Simulation summary

Compound	Symmetry	Case	Method	Remark	Result	measured
trigonal Ba1 Sn2	P-3m1	cesium substitutional on barium, 16.7% Cs	PBEsol	-	unit-cell edge length a 4.676 Å; lattice parameter c 5.585 Å; average distance from the impurity site to the 6 nearest atoms 3.569 Å; per-atom volume change ΔV/V0 2.840 %	-
orthorhombic Ge1 Li2 O3	Cmc2₁	silicon substitutional on germanium, 1 in 6	r2SCAN	-	unit-cell edge length a 9.545 Å; b 5.434 Å; lattice parameter c 4.823 Å; average distance from the impurity site to the 4 nearest atoms 1.647 Å; per-atom volume change ΔV/V0 -1.273 %	-
trigonal Si5 Sn1	P3m1	gallium substitutional on silicon (site 2 of 5), 5% Ga	r2SCAN	-	unit-cell edge length a 3.966 Å; lattice parameter c 9.860 Å; average distance from the impurity site to the 4 nearest atoms 2.416 Å; per-atom volume change ΔV/V0 0.274 %	-
ferrite (Fe)	-	substitutional molybdenum dopant, 1 in 32	PBE	doubtful	unit-cell edge length a 2.846 Å; average distance from the impurity site to the 8 nearest atoms 2.495 Å; per-atom volume change ΔV/V0 1.590 %	-
orthorhombic Hf3 O8 Zr1	Pmm2	-	PBEsol	-	unit-cell edge length a 3.572 Å; b 7.142 Å; lattice parameter c 5.169 Å	-
orthorhombic B4 Sc1 V1	Pmmm	-	PBE	-	unit-cell edge length a 3.051 Å; b 3.277 Å; lattice parameter c 5.294 Å	-
monoclinic S3 Se2 Zn5	Cm	gallium substitutional on zinc (site 3 of 5), 6.67% Ga	PBE	-	unit-cell edge length a 13.12 Å; b 3.959 Å; lattice parameter c 9.677 Å; average distance from the impurity site to the 4 nearest atoms 2.497 Å; per-atom volume change ΔV/V0 1.716 %	-
monoclinic Al1 Bi1 In1 P1	Pm	-	r2SCAN	-	unit-cell edge length a 6.164 Å; b 4.294 Å; lattice parameter c 8.612 Å	-
trigonal Bi8 Se3 Te1	P3m1	tin substitutional on bismuth (site 6 of 8), 1 in 32	PBE+D3(BJ)	-	unit-cell edge length a 4.197 Å; lattice parameter c 24.26 Å; average distance from the impurity site to the 6 nearest atoms 3.201 Å; per-atom volume change ΔV/V0 -0.564 %	-
orthorhombic N8 Nb7 Ta1	Fmm2	-	r2SCAN	-	unit-cell edge length a 5.903 Å; b 11.51 Å; lattice parameter c 10.22 Å	-
tetragonal As1 Ga3 Sb2	I-4m2	silicon substitutional on arsenic, 1 in 5	r2SCAN	-	unit-cell edge length a 4.230 Å; lattice parameter c 17.86 Å; average distance from the impurity site to the 4 nearest atoms 2.435 Å; per-atom volume change ΔV/V0 -0.437 %	-
hexagonal Ge1 Si3	P-6m2	-	r2SCAN	-	unit-cell edge length a 3.867 Å; lattice parameter c 12.78 Å	-
Ga4Se3S	-	Pb substituting for Ga (site 4 of 4) in a sheet, 1 in 16	PBEsol	-	unit-cell edge length a 3.749 Å; b 6.493 Å; thickness d from the bottommost to the topmost atom 5.103 Å; average distance from the impurity site to the 4 nearest atoms 2.766 Å; areal strain based on area per atom 1.995 %	-
Zr2NbN3	P-3m1	-	PBEsol	-	unit-cell edge length a 3.176 Å; lattice parameter c 7.782 Å	-
trigonal Cd1 O4 Zn3	P3m1	aluminum substitutional on zinc (site 1 of 6), 4.17% Al	r2SCAN	-	unit-cell edge length a 3.291 Å; lattice parameter c 21.78 Å; average distance from the impurity site to the 4 nearest atoms 1.807 Å; per-atom volume change ΔV/V0 -0.351 %	-
KSnAs	P63mc	-	r2SCAN	-	unit-cell edge length a 4.138 Å; lattice parameter c 12.81 Å	a = 4.103, c = 12.845 Å
C15 ZrV2	Fd-3m	Nb substituting for Zr, 1 in 8	PBEsol	-	unit-cell edge length a 7.234 Å; average distance from the impurity site to the 16 nearest atoms 2.998 Å; per-atom volume change ΔV/V0 -0.983 %	-
rhombohedral Cd1 Mg4 O5	R-3m	-	PBE	-	unit-cell edge length a 3.069 Å; lattice parameter c 38.19 Å; density 4.631 g/cm^3; average nearest-neighbor distance 2.157 Å; mean interatomic distance between cadmium and its 6 nearest neighbouring atoms 2.353 Å	-
rhombohedral Bi1 Ga2 P1	R3m	-	PBE	-	unit-cell edge length a 4.209 Å; lattice parameter c 20.99 Å; density 5.869 g/cm^3; average nearest-neighbor distance 2.491 Å; shortest interatomic distance 2.378 Å	-
hexagonal Fe3 Re1	P6₃/mmc	-	PBEsol	-	unit-cell edge length a 5.026 Å; lattice parameter c 4.005 Å	-
Li2NbBiO6	R3	Sn substituting for Bi, 1 in 4	LDA	-	unit-cell edge length a 5.266 Å; lattice parameter c 13.96 Å; average distance from the impurity site to the 6 nearest atoms 2.074 Å; per-atom volume change ΔV/V0 -1.074 %	-
tetragonal Ba2 O6 Ta1 Ti1	P4/mmm	-	PBEsol	-	unit-cell edge length a 4.039 Å; lattice parameter c 8.088 Å	-
rhombohedral Co3 Pd1 Si4	R3	-	r2SCAN	-	unit-cell edge length a 6.325 Å; lattice parameter c 7.886 Å; density 7.212 g/cm^3; average nearest-neighbor distance 2.329 Å; mean interatomic distance between palladium and its 13 nearest neighbouring atoms 2.600 Å	-
Hf2CN	P-3m1	-	r2SCAN	-	unit-cell edge length a 3.178 Å; lattice parameter c 5.492 Å	-